1. InB2P2As (space group I-4m2): PET-OMat-S (machine-learned potential) (remark: without LO-TO splitting) highest optical phonon frequency at Γ 652 cm^-1
2. Hf2S3Se (space group P3m1): PBE+D3(BJ) K0 39 GPa
3. Sr2ZrO4 (space group Pbam), +1% biaxial strain in the (010) plane: DFT (PBE) lattice parameter a 6.150 Å, unit-cell edge length b 10.25 Å, c lattice constant 3.438 Å, crystallographic density Dx 5.065 g cm⁻³, average nearest-neighbor distance 2.241 Å, shortest Sr nearest-neighbour distance 2.517 Å
4. In6GaSb (indium gallium antimonide) (space group P-6m2): rev-vdW-DF2 DOS near EF (about ±0.2 eV) 0.537 states/eV per atom
5. Pd5TlSe (palladium thallium selenide) (space group P4/mmm): DFT (PBEsol) average volume per atom 16.4 Å^3/atom
6. La2ScV (space group Pmm2): PET-OMat-S (machine-learned potential) average volume per atom 27.6 Å^3/atom
7. PbSe (lead selenide) (space group Cmcm), P = 4 GPa: HSE06@PBE calculated direct band gap 1.019 eV [experimental value: PbSe (rocksalt, Fm-3m) at ambient pressure: smallest direct gap = 0.29 eV (300 K)]
8. MgSi2 (magnesium silicide) (space group R-3m), +1.6% axial strain in the [0001] direction: r2SCAN meta-GGA DOS near EF (about ±0.2 eV) 0.243 states/eV per atom, Fermi-surface average of vF 7.757 10⁵ m/s
9. ScGaInAlO6 (space group Cm): DFT (PBEsol) (remark: doubtful) hole effective mass (harmonic mean over directions) 1.978 mₑ
10. NbPtSi (niobium platinum silicide) (space group F-43m), P = 16 GPa: SevenNet-0 (machine-learned potential) average volume per atom 16.7 Å^3/atom [experimental value: NbPtSi (Pnma) at ambient pressure: volume = 15.00 Å³/atom (diffraction)]
11. Bi2O2Te (space group R3m): rev-vdW-DF2 formation enthalpy -0.75 eV per atom
12. rutile-type SiO2: DFT (PBE) calculated direct band gap 5.013 eV [experimental value: optical gap = 8.75 eV (single crystal, 290 K, optical absorption threshold)]
13. Ba2LaNbO6 (barium lanthanum niobium oxide) (space group C2/m), (001)-plane biaxial strain: -2.4%: PET-OMAD-S (machine-learned potential) (remark: without LO-TO splitting) highest optical phonon frequency at Γ 734 cm^-1
14. Sr2SeSO2 (space group Cc): SevenNet-0 (machine-learned potential) K0 44 GPa
15. ScIn3N4 (scandium indium nitride) (space group P3m1), (0001)-plane biaxial strain: +0.8%: PET-MAD-S 1.6 (machine-learned potential) average volume per atom 15.4 Å^3/atom
16. NbS2, sheet: GFN1-xTB (tight binding) (remark: without LO-TO splitting) highest optical phonon frequency at Γ 357 cm^-1